Simulation summary

We ran DFT-PBEsol on β-BMo (Cmcm) (+1.6% uniaxial strain parallel to [010]) and found that its volume is 10.2 Å³ per atom. In experiments on unstrained BMo (I41/amd), the volume is 10.23 Å³/atom (diffraction).
We ran DFT-PBEsol on GaRuU (P-62m) (+2.25% uniaxial strain parallel to [0001]) and found that its average transverse strain is -1.045 %.
When Au3Cd4 (I4/mmm) is calculated with DFT-PBEsol, the DOS near EF (about ±0.2 eV) is 0.296 states/eV per atom.
We ran DFT-HSE06 on delafossite LaCuO2 (R-3m) (-1.6% biaxial strain in the (10-10) plane) and found that its conduction-band effective mass is 0.66 m_e.